Computed values

| Compound | Space group | System | lab value | Theory | Remark | Result |
|---|---|---|---|---|---|---|
| monoclinic calcium carbide-II | - | - | - | r²SCAN | - | shear modulus 18 GPa; Young's modulus 48 GPa |
| RbLaSi2Te2O12 | P-3 | (0001) facet | - | band alignment in G0W0 (on r2SCAN's bands) | - | ionisation energy by G0W0 at the most stable face 6.79 eV; electron affinity by G0W0 at the most stable face 0.21 eV |
| Y3IrC | Pnma | - | - | r²SCAN | - | volume 21.5 Å³ per atom |
| La2ThScNi4 | Pm | - | - | r²SCAN | - | energy of formation -0.32 eV per atom |
| Cs3RbTlAl3S8 | C2 | - | - | r²SCAN | or more | hole mass in the heaviest direction 50 mₑ |
| Fe3Pt | Pm-3n | (111) surface | - | r²SCAN | - | surface energy 2.32 J/m² |
| ScRhTe | F-43m | - | - | r²SCAN | - | energy of formation -1.20 eV per atom |
| K2Cr3S6 | C2/m | - | - | r²SCAN | - | volume 21.5 Å³ per atom |
| CoRhAl2 | Fm-3m | - | - | r2SCAN+rVV10 | - | net moment 0.00 μB per atom |
| Fe11Cr(CO3)12 | P-1 | - | - | r2SCAN+U | - | energy of formation -1.62 eV per atom |
| Be2CdGe5As2Te2 | P-4m2 | - | - | G0W0@r2SCAN (with r2SCAN's spin-orbit coupling added) | - | computed least direct gap by G0W0 with spin-orbit coupling 0.90 eV; computed excess of the least direct gap over the band gap by G0W0 with spin-orbit coupling 0.16 eV |
| SnGeClF3 | P213 | - | - | r2SCAN+rVV10 | - | density 4.37 g/cm³; energy above competing phases 25 meV/atom; cohesive energy 3.95 eV/atom |
| NaGaSi2O6 | Pbcn | - | NaGaSi2O6 (C2/c): volume 10.41 Å³/atom (190 K, diffraction) | r²SCAN | - | volume 10.4 Å³ per atom |
| OsIr | P4/mmm | - | - | r²SCAN | - | bulk modulus 404 GPa |
| Sr2PtO4 | I41/acd | - | - | HSE | - | computed band gap 2.04 eV |
| ordered In0.5Al0.5Sb | I-42d | - | - | r2SCAN+rVV10 | - | volume 31.7 Å³ per atom |